Calculated properties

hexagonal BN (P63/mmc, #194), layered hexagonal structure | optB88-vdW | cell length a: 2.511 angstrom | c-axis length: 6.591 angstrom
L12 Ni3Sn (Pm-3m) | RPBE | cell length a: 3.769 angstrom [experimental value: a = 3.734 Å (single crystal, single-crystal X-ray diffraction)]
Ca/Ti co-substituted wurtzite AlN with cation-site fractions of 16.7% Ca and 16.7% Ti, (0001) layer biaxially strained by -1%, one Al32Ca8Ti8N48 quasirandom cell, no configurational averaging | DFT-PBEsol (remark: not checked against measurements) | cell length a: 3.222 angstrom | unit-cell parameter c: 5.141 angstrom
nickeline (NiAs) (P63/mmc, #194) | DFT-r2SCAN (remark: the lattice has imaginary phonons at 295 K in one or more functionals) | cell length a: 3.603 angstrom | c-axis length: 5.011 angstrom [experimental value: a = 3.638, c = 5.059 Å (NiAs type (B8))]
w-ZnO with 8.33% Ga and 4.17% compensating vacancies on the cation sublattice, zero pressure, one Zn42Ga4O48 SQS | r2SCAN+rVV10 (remark: not checked against measurements) | cell length a: 3.226 angstrom | unit-cell parameter c: 5.172 angstrom
perovskite SrTiO3 with 1 Zr for Ti in 4 formula units, (001) film at +3% biaxial strain, space group P1, pseudocubic axes a ≤ b | DFT (LDA) (remark: not checked against measurements; for one orientation of the dopants) | a-axis length: 4.025 angstrom | cell length b: 4.025 angstrom | c-axis length: 3.820 angstrom | V_cell/Z: 61.90 Å^3 | mean octahedron–anion–octahedron bond angle: 163.1 ° | max. cell-angle deviation from 90°: 0.1 °
rhombohedral SnLiS2 (R-3m, #166) | DFT-r2SCAN (remark: the lattice has imaginary phonons at 295 K in one or more functionals) | hexagonal lattice constant a: 3.787 angstrom | c (hexagonal axes): 18.795 angstrom
wurtzite-type AlN doped with beryllium on 8.33% of the cation sites and oxygen on 8.33% of the anion sites, zero pressure, one Al44Be4N44O4 SQS | DFT-PBEsol (remark: not checked against measurements) | cell length a: 3.098 angstrom | unit-cell parameter c: 4.938 angstrom
wurtzite ZnO with Na on 16.7% of the cation sites and Ga on 16.7% of the cation sites, stress-free, one quasi-random Zn32Na8Ga8O48 cell | r2SCAN+rVV10 (remark: not checked against measurements) | cell length a: 3.274 angstrom | unit-cell parameter c: 5.221 angstrom
rock-salt GaN with 18.8% of the cations replaced by Zn and 6.25% of the N atoms removed for charge neutrality, zero pressure, one Ga39Zn9N45 SQS | r2SCAN+rVV10 (remark: not checked against measurements) | cell length a: 4.252 angstrom
vacancy-compensated Nd-doped Pca2₁ HfO2, Nd on 6.25% of cation sites and vacancies on 1.56% of O sites, (001) layer biaxially strained by -2%, one Hf30Nd2O63 quasirandom cell, no configurational averaging | DFT-r2SCAN (remark: not checked against measurements) | cell length a: 5.169 angstrom | b-axis length: 4.953 angstrom | unit-cell parameter c: 5.166 angstrom
orthorhombic Rh3Li (Imm2, #44), b > c > a | RPBE | cell length a: 2.695 angstrom | b-axis length: 8.714 angstrom | c-axis length: 4.722 angstrom
vacancy-compensated Ba-doped Pca2₁ Hf0.5Zr0.5O2, Ba on 3.12% of cation sites and vacancies on 1.56% of O sites, (111) layer biaxially strained by +2%, one Zr16Hf15BaO63 quasirandom cell, no configurational averaging | DFT-r2SCAN (remark: not checked against measurements) | cell length a: 5.336 angstrom | b-axis length: 5.099 angstrom | unit-cell parameter c: 5.137 angstrom
Pca2_1 HfO2:Mo with 12.5% Mo and 6.25% charge-compensating vacancies, both on the cation sublattice, zero pressure, one Hf26Mo4O64 SQS | DFT (LDA) (remark: not checked against measurements) | cell length a: 5.189 angstrom | b-axis length: 4.956 angstrom | unit-cell parameter c: 5.001 angstrom
polar orthorhombic (Pca21) HfO2, (111) film at +1% biaxial strain | r2SCAN+rVV10 (remark: not checked against measurements) | cell length a: 5.256 angstrom | b-axis length: 5.039 angstrom | unit-cell parameter c: 5.060 angstrom
polar o-phase ZrO2 with Ge replacing 12.5% of the cations plane by plane, in adjacent cation planes normal to its a axis, variable-cell relaxation to zero stress, Zr28Ge4O64 supercell | DFT-HSE06 (remark: not checked against measurements) | cell length a: 5.244 angstrom | b-axis length: 5.029 angstrom | unit-cell parameter c: 5.078 angstrom
zincblende GaN with 4.17% of the cations replaced by Mg and 4.17% of the anions by O, zero pressure, one Ga46Mg2N46O2 SQS | DFT-PBEsol (remark: not checked against measurements) | cell length a: 4.505 angstrom
ZB GaN containing 41.7% yttrium (cation basis), zero pressure, one Ga28Y20N48 SQS | DFT-r2SCAN (remark: not checked against measurements) | cell length a: 4.811 angstrom
polar orthorhombic (Pca21) ZrO2 with Be on 9.38% of the cation sites and compensating vacancies on 4.69% of the O sites, stress-free, one quasi-random Zr29Be3O61 cell | DFT-HSE06 (remark: not checked against measurements; a more distorted form of the stress-free polar phase is lower) | cell length a: 5.244 angstrom | b-axis length: 5.067 angstrom | unit-cell parameter c: 5.082 angstrom
vacancy-compensated Co-doped Pca2₁ ZrO2, Co on 9.38% of cation sites and vacancies on 4.69% of O sites, zero pressure, one Zr29Co3O61 SQS | r2SCAN+rVV10 (remark: not checked against measurements) | cell length a: 5.236 angstrom | b-axis length: 5.051 angstrom | unit-cell parameter c: 5.106 angstrom
rock salt GaN with Mg on 8.33% of the cation sites and Si on 8.33% of the cation sites, stress-free, one quasi-random Ga40Mg4Si4N48 cell | r2SCAN+rVV10 (remark: not checked against measurements) | cell length a: 4.193 angstrom
AlN with 16.7% cation-site Lu doping in the layered-hexagonal (h-BN-type) phase, layers held planar, epitaxially strained to the (0001) plane of the wurtzite phase at -2% biaxial strain, single Al40Lu8N48 SQS | DFT (LDA) (remark: not checked against measurements) | cell length a: 3.125 angstrom | unit-cell parameter c: 4.611 angstrom
Li2PtGa (F-43m) | DFT-PBEsol | cell length a: 5.989 angstrom [experimental value: a = 6.069 Å (diffraction)]
rutile TiO2, (100) film strained 25% of the way to the lattice of IrO2, space group P42/mnm, the ideal rutile cell's axes | r2SCAN+rVV10 (remark: not checked against measurements; its symmetry isn't settled) | a-axis length: 4.557 angstrom | cell length b: 4.556 angstrom | c-axis length: 3.003 angstrom | V_cell/Z: 31.18 Å^3